Sr2UCuAgS5 in #8 by MACE-MPA-0 (machine-learned potential) -> G_VRH 22.12 GPa, VRH Young's modulus 56.87 GPa, max. Γ phonon freq. (computed cell) 276.2 cm-1, mixing enthalpy with respect to C2/m Sr2UCu2S5 and C2/m Sr2UAg2S5 6.373 meV per atom, Hill-averaged Poisson ratio 0.285, polycrystalline P-wave velocity 3.715 km/s
Ag7Cu in #65 by PET-OMat-S (machine-learned potential) -> G_VRH 17.93 GPa, VRH Young's modulus 50.44 GPa, Hill-averaged Poisson ratio 0.407, polycrystalline P-wave velocity 3.389 km/s, polycrystalline transverse sound velocity 1.344 km/s, Debye temperature (elastic) 175.9 K
Mg3Bi2 in R-3c by GGA-PBEsol -> G_VRH 13.68 GPa, VRH Young's modulus 36.44 GPa, elastic stiffness coefficient c11 68.54 GPa, elastic stiffness coefficient c12 36.46 GPa, elastic stiffness coefficient c13 16.01 GPa, elastic stiffness coefficient c33 57.14 GPa; vs observed: Mg3Bi2 (P-3m1): shear modulus = 13.4 GPa (resonant ultrasound spectroscopy), Young's modulus = 36 GPa (by resonant ultrasound spectroscopy)
Ca4Zn2N2BiSb in Pm by MACE-MPA-0 (machine-learned potential) -> G_VRH 18.85 GPa, VRH Young's modulus 50.20 GPa, max. Γ phonon freq. (computed cell) 555.2 cm-1, mixing enthalpy with respect to P21/m Ca2ZnNBi and P21/m Ca2ZnNSb 2.510 meV per atom, Hill-averaged Poisson ratio 0.332, polycrystalline P-wave velocity 3.944 km/s
Y4Co4InGa in C2 by MACE-MPA-0 (machine-learned potential) -> G_VRH 36.94 GPa, VRH Young's modulus 95.98 GPa, max. Γ phonon freq. (computed cell) 223.7 cm-1, mixing enthalpy with respect to C2/c Y2Co2Ga and C2/c Y2Co2In 5.438 meV per atom, Hill-averaged Poisson ratio 0.299, polycrystalline P-wave velocity 4.394 km/s
AgZn2TlS4 in #121 by MACE-MPA-0 (machine-learned potential) -> G_VRH 19.28 GPa, VRH Young's modulus 51.81 GPa, elastic stiffness coefficient c11 69.79 GPa, elastic stiffness coefficient c12 46.71 GPa, elastic stiffness coefficient c13 48.48 GPa, elastic stiffness coefficient c33 71.26 GPa
TaNbC2 in R3m by PET-OMAD-S (machine-learned potential) -> G_VRH 183.7 GPa, VRH Young's modulus 455.8 GPa, elastic stiffness coefficient c11 515.5 GPa, elastic stiffness coefficient c12 140.4 GPa, elastic stiffness coefficient c13 184.5 GPa, elastic stiffness coefficient c33 601.6 GPa
CuAg6Pd5Sn4 in #42 by SevenNet-0 (machine-learned potential) -> G_VRH 15.66 GPa, VRH Young's modulus 44.67 GPa, max. Γ phonon freq. (computed cell) 164.9 cm-1, mixing enthalpy with respect to Pmm2 Cu3Ag3Sn2 and Pmm2 Ag3Pd3Sn2 -10.99 meV per atom, Hill-averaged Poisson ratio 0.426, polycrystalline P-wave velocity 3.460 km/s